First-principles data

We ran GGA-PBE on a nanosheet of molybdenum(VI) oxide-II (1 ML) and found that its ionisation energy is 8.45 eV. Experiment gives MoO3 (Pnma) an ionisation energy of 9.5 eV. When the ordered In₀.₅Ga₀.₅P₀.₅Sb₀.₅ (112̄0) surface (space group R3m) (6.4-Å-thick slab) is calculated with GGA-PBE, the ionisation energy is 4.88 eV. When a nanosheet of tetradymite-type Bi₂SeTe₂ (space group R3̄m) (3 layers thick) is calculated with RPBE+D3(BJ), the ionisation energy is 5.10 eV. When the FeMg₂SrH₈ (101̄0) surface (space group P3̄m1) (3.9-Å-thick slab) is calculated with GGA-PBEsol (remark: doubtful), the ionisation energy is 3.61 eV. We ran GGA-PBEsol on the pyrite-type stannic oxide (001) surface (space group Pa3̄) (10.2-Å-thick slab) and found that its ionisation energy is 7.41 eV. As measured, SnO2 (rutile, P42/mnm) has an ionisation energy of 8.5 eV. We ran GGA-PBEsol on the CdPbTe₂ (112̄0) surface (space group R3̄m) (8.8-Å-thick slab) and found that its ionisation energy is 4.72 eV. When the Al₃P₂As (010) surface (space group Imm2) (17.8-Å-thick slab) is calculated with GGA-PBE, the ionisation energy is 5.47 eV. We ran HSEsol on the Cd₂SrAs₂ (0001) surface (space group P3̄m1) (22.0-Å-thick slab) and found that its ionisation energy is 4.58 eV. We ran DFT-LDA on the ordered In₀.₆Ga₀.₄P₀.₆As₀.₄ (010) surface (space group Imm2) (4.0-Å-thick slab) and found that its ionisation energy is 5.29 eV. We ran WC on the zinc blende tin carbide (110) surface (space group F4̄3m) (H-terminated 7.1 Å slab) and found that its ionisation energy is 4.51 eV. When the SnSi₂ (100) surface (space group Imma) (H-terminated 8.1 Å slab) is calculated with vdW-DF, the ionisation energy is 4.69 eV. When a (110) film of CuCl (about 9 Å thick) is calculated with WC, the ionisation energy is 5.21 eV. When the beta-silicon nitride (0001) surface (5.8-Å-thick slab) is calculated with HSE06 hybrid DFT, the ionisation energy is 7.04 eV. When the Al₃PAs₂ (112̄0) surface (space group P3m1) (6.0-Å-thick slab) is calculated with PBE+D3, the ionisation energy is 5.24 eV. We ran WC on the wurtzite gallium(III) phosphide (112̄0) surface (space group P6₃mc) (7.7-Å-thick slab) and found that its ionisation energy is 5.58 eV. As measured, GaP (F-43m) has an ionisation energy of 6.01 eV. We ran GGA-PBEsol on the (11-20) surface of Cd2SeTe (space group P3m1) (6.7 Å film) and found that its ionisation energy is 5.62 eV. When the (110) surface of zinc-blende HfC (space group F-43m) (3.6 Å film) is calculated with revTPSS, the ionisation energy is 3.71 eV. We ran GGA-PBE on the PbSbS₂Br (100) surface (space group C2/m) (13.7-Å-thick slab) and found that its ionisation energy is 5.35 eV. We ran r2SCAN+rVV10 on a sheet of BiSb5Se3Te6 (space group Cm) (2 layers) (remark: doubtful) and found that its ionisation energy is 5.03 eV. We ran GGA-PBE on S substituting for Cl in a sheet of ordered VCl₁.₅Br₁.₅ (S doping level: 16.7%) (remark: doubtful: the cells may differ in a second way, such as a distortion that only some of them made, so their differences needn't come from the stated change) and found that its ionisation energy is 5.93 eV. We ran HSEsol on a nanosheet of PtHfSSe₃ (space group Pm) (1 ML) (remark: doubtful) and found that its ionisation energy is 5.85 eV. When a sheet of CaHBr (space group P4/nmm) (1 layer) is calculated with HSE06@PBE, the ionisation energy is 7.45 eV. When a nanosheet of bismuth(III) telluride (Bi₂Te₃) (space group R3̄m) (3 layers thick) is calculated with r2SCAN+D3(BJ), the ionisation energy is 5.03 eV. In experiments on Bi2Te3 (R-3m), the ionisation energy is 5.3 eV (photoemission threshold). We ran r2SCAN meta-GGA on the ordered Ga₀.₂Al₀.₈P (100) surface (space group I4̄m2) (3.9-Å-thick slab) and found that its ionisation energy is 6.23 eV. When a sheet of CaSnF2I2 (space group P4mm) (1 layer) is calculated with DFT-LDA (remark: doubtful), the ionisation energy is 6.04 eV. We ran GGA-PBEsol on the hexagonal-diamond germanium (101̄0) surface (space group P6₃/mmc) (H-terminated 10.4 Å slab) and found that its ionisation energy is 4.27 eV. We ran PW91 on the (11-20) surface of MgZnTe2 (space group P3m1) (13.4 Å film) and found that its ionisation energy is 5.57 eV. When a nanosheet of ordered Sn₀.₅Ge₀.₅Se (space group Pmc2₁) (3 layers thick) is calculated with r2SCAN+rVV10 (remark: doubtful), the ionisation energy is 4.95 eV. We ran HSE06@PBE on the xenotime-type lutetium orthophosphate (110) surface (9.6-Å-thick slab) and found that its ionisation energy is 8.90 eV. When a nanosheet of molybdenum diselenide (MoSe₂) is calculated with HSE03, the ionisation energy is 5.64 eV. When the ordered Cd₀.₅Hg₀.₅S₀.₅Te₀.₅ (112̄0) surface (space group R3m) (8.9-Å-thick slab) is calculated with r2SCAN meta-GGA, the ionisation energy is 5.61 eV. When the chalcopyrite cadmium tin arsenide (110) surface (4.3-Å-thick slab) is calculated with GGA-PBEsol, the ionisation energy is 5.28 eV.